(11-20) CdHgSSe surface [P3m1], 8.4 Å film
functional: DFT-PBE
calculated smallest valence-to-conduction band gap at the same k-point: 1.354 eV

InAlSeTe [P3m1], 2D sheet, 2 layers
functional: optB88-vdW
calculated smallest valence-to-conduction band gap at the same k-point: 0.505 eV

(0 1 0) ordered Cd0.5Zn0.5O surface [Pmc21], 6.1 Å film
functional: DFT-PBE
calculated smallest valence-to-conduction band gap at the same k-point: 0.950 eV

(11-20) Na2PdC2 surface [P-3m1], 6.7 Å film
functional: DFT-PBE
calculated smallest valence-to-conduction band gap at the same k-point: 0.516 eV
measured: bulk Na2PdC2 (P-3m1): smallest direct gap 2.09 eV (powder, diffuse reflectance)

delta-GaSe [P63mc], 2D sheet, 2 layers
functional: HSE06@PBE
calculated smallest valence-to-conduction band gap at the same k-point: 2.274 eV
measured: GaSe (P63mc): band gap 2.3 eV (film, 3 layers, 77 K, scanning tunnelling spectroscopy)

HfZrO4 [P21/c], (001) surface, 8.0 Å film
functional: DFT-PBEsol
calculated smallest valence-to-conduction band gap at the same k-point: 3.376 eV

(10-11) Li2SnN2 surface [P-3m1], 10.1 Å film
functional: PBE0@PBE
calculated smallest valence-to-conduction band gap at the same k-point: 2.943 eV

Mo2S2SeTe [Pm]
functional: r²SCAN+rVV10
calculated smallest valence-to-conduction band gap at the same k-point: 1.192 eV

InGaAlN3 [P3m1]
functional: PBE0@PBE
calculated smallest valence-to-conduction band gap at the same k-point: 2.458 eV

AlNbAs2Br2 [Pm]
functional: optB88-vdW
calculated smallest valence-to-conduction band gap at the same k-point: 0.645 eV

1T-HfS2 [P-3m1], 2D sheet, 1 layer
functional: PBE+rVV10L
calculated smallest valence-to-conduction band gap at the same k-point: 2.077 eV

InN, (110)-cut slab, about 11 Å thick, with Ga for the outermost In
functional: MS2
calculated smallest valence-to-conduction band gap at the same k-point: 0.479 eV

(0 0 1) ordered Zr0.5Ti0.5O2 surface [P2/c], 10.3 Å film
functional: HSEsol
calculated smallest valence-to-conduction band gap at the same k-point: 3.850 eV
measured: bulk Zr0.5Ti0.5O2 (alloy, Pbcn): band gap 3.65 eV (diffuse reflectance at room temperature)

(0001) α-quartz-type CO2 surface, 6.1 Å film
functional: HSE06@PBE
calculated smallest valence-to-conduction band gap at the same k-point: 7.474 eV

(1 0 0) GaAl2Sb2As surface [Imm2], 6.4 Å film
functional: r²SCAN+D3(BJ)
calculated smallest valence-to-conduction band gap at the same k-point: 0.739 eV

(0 0 1) LiAgF4 surface [P21/c], 4.0 Å film
functional: DFT-PBEsol
calculated smallest valence-to-conduction band gap at the same k-point: 1.691 eV